formula & symmetry & system & functional & remark & result & expt. \\
\hline
tetragonal Pt2AuZn3 & P4/mmm, No. 123 & at p = 3 GPa & hybrid DFT (HSE06) & - & softest optical mode frequency at q = 0 (negative if unstable) 47.77 cm⁻¹ & - \\
Ca2Au2PSb & P3m1 & at 4 GPa & hybrid DFT (HSE06) & - & calculated band gap 0.0 eV & - \\
tetragonal TiNb2Rh3 & P4/mmm, No. 123 & - & SevenNet-l3i5 (machine-learned potential) & - & softest optical mode frequency at q = 0 (negative if unstable) 55.95 cm⁻¹ & - \\
orthorhombic Cs3BrCl2 & Cmcm, No. 63 & - & DFT (r2SCAN) & - & mean separation ⟨d⟩ between bromine and its 6 closest neighbors 3.613 Å & - \\
tetragonal ordered Cs0.5Rb0.5LiS & P4mm, No. 99 & - & PET-MAD-S 1.6 (machine-learned potential) & - & softest optical mode frequency at q = 0 (negative if unstable) 65.96 cm⁻¹ & - \\
rhombohedral CsBiS2 & R-3m, No. 166 & - & rSCAN & - & calculated band gap 1.5 eV & CsBiS2 (γ): band gap = 1.1 eV \\
SiSn & R3m & - & DFT (r2SCAN) & - & V/N 27 Å3/atom & - \\
tetragonal VAu3Cu2 & P4/mmm, No. 123 & - & DFT (LDA) & not the ground state; doubtful & heat of formation 0.0 eV/atom & - \\
cubic ReO3 & - & +1.5% strain applied along the [111] axis & DFT (r2SCAN) & - & lattice parameter a 3.752 Å; mass density 7.366 g/cm³; average nearest-neighbor distance 1.876 Å; shortest Re nearest-neighbour distance 1.876 Å; first-shell Re bond distance (max.) 1.876 Å; average Poisson strain -0.554 % & unstrained ReO3 (Pm-3m): density = 7.43 g/cm³; unstrained ReO3 (cubic DO9 perovskite-like, Pm-3m): a = 3.75 Å (12 K, neutron powder diffraction) \\
cubic TiNH & F-43m, No. 216 & - & DFT (LDA) & - & calculated lowest direct band-gap energy E_dir 0.348 eV & - \\
orthorhombic HfTaC2 & Pmmn, No. 59 & - & DFT (PBEsol) & - & V/N 12 Å3/atom & - \\
hexagonal LaIr3Cu2 & P6/mmm, No. 191 & - & DFT (PBEsol) & - & heat of formation -0.3 eV/atom & - \\
tetragonal Na2GeN2 & I4/mmm, No. 139 & - & DFT (r2SCAN) & - & heat of formation 0.1 eV/atom & - \\
rhombohedral Al7As5Sb2 & R3m, No. 160 & - & DFT (r2SCAN) & - & average electron effective mass 0.34 mₑ & - \\
Sn4S3O3 & Cm & - & GW (G0W0 from HSE06) & - & calculated band gap 1.9 eV & - \\
Eu2FeH6 & Fm-3m & - & MACE-MPA-0 (machine-learned potential) & - & softest optical mode frequency at q = 0 (negative if unstable) 114.6 cm⁻¹ & - \\
BeHgMgTe3 & Imm2 & - & DFT (r2SCAN) & - & average electron effective mass 0.14 mₑ & - \\
W5Au & Cmmm & - & hybrid DFT (HSE06) & - & calculated band gap 0.0 eV & - \\
tetragonal LaOsSi3 & I4mm, No. 107 & (001) plane strained biaxially by -2% & WC & - & D(E) averaged from about 0.2 eV below to about 0.2 eV above EF 0.374 states/eV per atom & - \\
monoclinic BaAgAuF6 & C2, No. 5 & - & HSE03 & doubtful: this method may have relaxed the cell to another structure than the given one & calculated band gap 2.3 eV & - \\
Ti4SiO & P2/m & - & MACE-MPA-0 (machine-learned potential) & - & heat of formation -1.0 eV/atom & - \\
MoNi4 & I4/m & - & DFT (PBEsol) & - & lattice parameter a 5.654 Å; c-axis lattice parameter 3.509 Å; mass density 9.792 g/cm³; average nearest-neighbor distance 2.500 Å; mean separation ⟨d⟩ between molybdenum and its 12 closest neighbors 2.515 Å & a = 5.724, c = 3.564 Å (tetragonal, X-ray diffraction) \\
orthorhombic ordered Cd0.2Mg0.8S0.4Se0.6 & Imm2, No. 44 & - & DFT (PBEsol) & - & heat of formation -1.2 eV/atom & - \\
cubic Bi3InO & Pm-3m, No. 221 & - & DFT (LDA) & without LO-TO splitting & highest Γ-point phonon frequency 119 cm⁻¹ & - \\
monoclinic NiNb & P2_1/m, No. 11 & - & DFT (r2SCAN) & - & D(E) averaged from about 0.2 eV below to about 0.2 eV above EF 1.038 states/eV per atom; ⟨vF⟩ 3.058 10⁵ m/s; Hill-averaged shear modulus GH 66.84 GPa; aggregate Young's modulus Y (VRH) 180.7 GPa; polycrystalline Poisson's ratio ν (Hill average) 0.352; isotropic aggregate VP 5.720 km/s & NiNb (amorphous): Young's modulus = 132 GPa (298 K) \\
monoclinic ordered Al0.25Ga0.75Sb0.25As0.75 & Pm, No. 6 & - & DFT (PBEsol) & without LO-TO splitting & highest Γ-point phonon frequency 335 cm⁻¹ & - \\
HfMo2SiC4 & P3m1 & - & DFT (r2SCAN) & - & heat of formation 0.1 eV/atom & - \\
triclinic ordered HgIn0.5Al0.5I2 & P1, No. 1 & (001) plane strained biaxially by +1.5% & DFT (r2SCAN) & - & energy relative to the unstrained structure 1.072 meV atom⁻¹; half-trace of the in-plane stress tensor (compression negative) 0.290 GPa & - \\
stannite Ag2ZnSnS4 & - & (110) plane strained biaxially by +0.5% & hybrid DFT (HSE06) & - & ε⊥ (normal to the (110) plane) -0.405 % & - \\
orthorhombic NbW2RuC4 & Cmm2, No. 35 & - & DFT (PBEsol) & - & softest optical mode frequency at q = 0 (negative if unstable) 182.9 cm⁻¹; electron-phonon interaction constant lambda 0.230; average distance an electron travels between collisions at room temperature 9.724 nm & - \\
trigonal ordered In0.75Al0.25P0.5As0.5 & P3m1, No. 156 & under uniaxial strain of -4.5% in the [1-100] direction, other dimensions fixed & DFT (LDA) & - & calculated band gap 0.2 eV & - \\
MgSc2SiN4 & I-42m & - & DFT (PBEsol) & - & V/N 12 Å3/atom & - \\